Simulation summary

According to rSCAN, Na2PdC2 (space group P-3m1) (at 10 GPa) has an average volume per atom of 14.9 Å³ per atom. At the DFT-PBEsol level, monoclinic Sn2PbBaS4 (space group C2/m, No. 12) shows an average volume per atom of 26.5 Å³ per atom. According to SevenNet-0 (machine-learned potential), tetragonal In (space group I4/mmm, No. 139) (remark: doubtful) has an average volume per atom of 27.7 Å³ per atom. Experimentally, it has a volume of 26.14 Å³/atom (diffraction). According to DFT (LDA), rhombohedral GeSi3 (space group R3m, No. 160) ((0001) plane strained biaxially by -2%) has an average volume per atom of 19.4 Å³ per atom. According to DFT-r2SCAN, Ge3N4 (space group I-43d) has an average volume per atom of 11.3 Å³ per atom. According to DFT-PBE, cubic Laves phase Zn2Mg has an average volume per atom of 16.2 Å³ per atom. In the lab, Zn2Mg (P63/mmc) shows a volume of 16.23 Å³/atom (diffraction). According to DFT-PBEsol, tetragonal Ag2FCl (space group P4/mmm, No. 123) has an average volume per atom of 17.4 Å³ per atom. At the DFT-PBEsol level, bcc Nb (at p = 4 GPa) shows an average volume per atom of 17.1 Å³ per atom. Experiment gives Nb (Im-3m) at ambient pressure a volume of 18.07 Å³/atom (diffraction). According to PET-OMAD-S (machine-learned potential), monoclinic AlGa2In3N6 (space group Cm, No. 8) has an average volume per atom of 13.2 Å³ per atom. According to DFT-PBEsol, orthorhombic Ni2PtCo (space group Cmmm, No. 65) has an average volume per atom of 11.8 Å³ per atom. According to DFT (LDA), Au2PdSn (space group P-6m2) has an average volume per atom of 19.8 Å³ per atom. According to DFT-PBE, rhombohedral Ti4WC5 (space group R-3m, No. 166) ((0001) plane strained biaxially by -2.25%) has an average volume per atom of 9.8 Å³ per atom. According to SevenNet-l3i5+D3(BJ) (machine-learned potential), tetragonal Zr4HfO10 (space group I4/mmm, No. 139) has an average volume per atom of 11.1 Å³ per atom. At the DFT-r2SCAN level, Cd2ZnTe3 (space group Imm2) (-3% biaxial strain in the (010) plane) shows an average volume per atom of 31.5 Å³ per atom. According to GFN1-xTB (tight binding), hexagonal WS2 (space group P6_3/mmc, No. 194) (+1.2% strain applied along the [11-20] axis) has an average volume per atom of 17.2 Å³ per atom. Experiment gives unstrained WS2 (P63/mmc) a volume of 17.68 Å³/atom (diffraction). According to PET-OMat-S (machine-learned potential), hexagonal RhHfGe (space group P-62m, No. 189) ((10-10) plane strained biaxially by -3%) has an average volume per atom of 16.1 Å³ per atom. According to MACE-MPA-0+D3(BJ) (machine-learned potential), Hf3Si3N8 (space group P-6) has an average volume per atom of 13.1 Å³ per atom. At the DFT-PBEsol level, TaC (space group P3m1) shows an average volume per atom of 13.8 Å³ per atom. When TaC (Fm-3m) is measured, the volume is 11.04 Å³/atom (diffraction). According to DFT-PBE, orthorhombic Zn2MgO3 (space group Cmc2_1, No. 36) ((001) plane strained biaxially by +1.5%) has an average volume per atom of 12.5 Å³ per atom. At the DFT-PBEsol level, cubic MnS2 (space group Pa-3, No. 205) shows an average volume per atom of 13.4 Å³ per atom. At the DFT-PBEsol level, trigonal Al3AsSb2 (space group P3m1, No. 156) shows an average volume per atom of 27.1 Å³ per atom. At the MACE-MPA-0 (machine-learned potential) level, rhombohedral Fe3Ru3S8 (space group R-3m, No. 166) shows an average volume per atom of 15.8 Å³ per atom. According to DFT-PBE, orthorhombic Al2Ga2P3As (space group Amm2, No. 38) (-1.2% strain applied along the [010] axis) has an average volume per atom of 21.4 Å³ per atom. At the PET-OMat-S (machine-learned potential) level, AgCu5Sb2 (space group Amm2) (+2% biaxial strain in the (001) plane) shows an average volume per atom of 15.9 Å³ per atom.